Calculated properties

CaTa2O6 (space group P4/mmm, no. 123) (same cell size and shape as SrTa2O6) was studied in MS2, where its calculated lowest direct band-gap energy E_dir equals 2.906 eV. Within LDA, K4SSe (space group R-3m, no. 166) is found to have a calculated lowest direct band-gap energy E_dir of 2.093 eV. Within HSE06, Y2O2Te (space group I4/mmm, no. 139) (at 10 gigapascals) is found to have a calculated lowest direct band-gap energy E_dir of 3.239 eV. Na2YBiTe3Se (space group Pm, no. 6) ((010) biaxial strain, ε = -2%) was studied in optB86b-vdW, where its calculated lowest direct band-gap energy E_dir equals 1.587 eV. Al5As4Sb (space group I-4m2) (-1% uniaxial strain along [001]) was studied in rSCAN, where its calculated lowest direct band-gap energy E_dir equals 1.495 eV. Within MVS, CdHgZn2Se4 (space group Amm2, no. 38) is found to have a calculated lowest direct band-gap energy E_dir of 1.700 eV. Within HSE06, Si3Ge2Sn (space group I-4m2) (-2.4% uniaxial strain along [001]) is found to have a calculated lowest direct band-gap energy E_dir of 0.687 eV. KLi2F3 (space group Immm, no. 71) was studied in LDA (VWN), where its calculated lowest direct band-gap energy E_dir equals 6.901 eV. Within r2SCAN, KNaSrSn (space group F-43m) is found to have a calculated lowest direct band-gap energy E_dir of 1.319 eV. 2H-YCuO2 (space group P63/mmc) (+1.6% uniaxial strain along [0001]) was studied in DD-RSH-CAM, where its calculated lowest direct band-gap energy E_dir equals 5.249 eV. AgSnGaF6 (space group P3) was studied in ωB97X, where its calculated lowest direct band-gap energy E_dir equals 10.06 eV. ZnSiN2 (space group R3m, no. 160) (shear strain of +2.25% between the [1-100] and [0001] directions) was studied in DD-r²SCANH, where its calculated lowest direct band-gap energy E_dir equals 2.383 eV. CuYTe2 (space group R3m, no. 160) was studied in HSE06, where its calculated lowest direct band-gap energy E_dir equals 1.451 eV and its hole conductivity effective mass (directional harmonic mean) equals 0.349 mₑ. Within DSH, InAl3P2Sb2 (space group Cm, no. 8) (shear strain of +0.75% between the [010] and [001] directions) is found to have a calculated lowest direct band-gap energy E_dir of 1.385 eV. Within HSEsol, WMoTe4 (space group R3m, no. 160) is found to have a calculated lowest direct band-gap energy E_dir of 1.308 eV. Within revM11, MgZnTh2N4 (space group Pmm2, no. 25) is found to have a calculated lowest direct band-gap energy E_dir of 6.299 eV. Within HSE06+D3, GeF4 (space group I-43m) (at 6 GPa) is found to have a calculated lowest direct band-gap energy E_dir of 8.053 eV. Within LDA, Pb2CdS2Se (space group P-3m1, no. 164) is found to have a calculated lowest direct band-gap energy E_dir of 0.551 eV. RbNa2Bi (space group Fm-3m, no. 225) was studied in HSE06, where its calculated lowest direct band-gap energy E_dir equals 0.402 eV. Within HSE06, ScAsO3 (space group R3m, no. 160) is found to have a calculated lowest direct band-gap energy E_dir of 5.822 eV. Within AM05, Cs2PbCl2At2 (space group I4/mmm, no. 139) is found to have a calculated lowest direct band-gap energy E_dir of 2.298 eV. Experiment gives unstrained HfSe2 (1T, P-3m1) a smallest direct gap of 2.02 eV (reflectivity). Within HSE06+D3(BJ), 1T-HfSe2 (space group P-3m1) (-0.5% uniaxial strain along [0001]) is found to have a calculated lowest direct band-gap energy E_dir of 2.243 eV. Within DD-r²SCANH, PbSnS2 (space group Amm2) is found to have a calculated lowest direct band-gap energy E_dir of 1.386 eV. In2Sc3N5 (space group R3m) was studied in r2SCAN, where its calculated lowest direct band-gap energy E_dir equals 1.820 eV.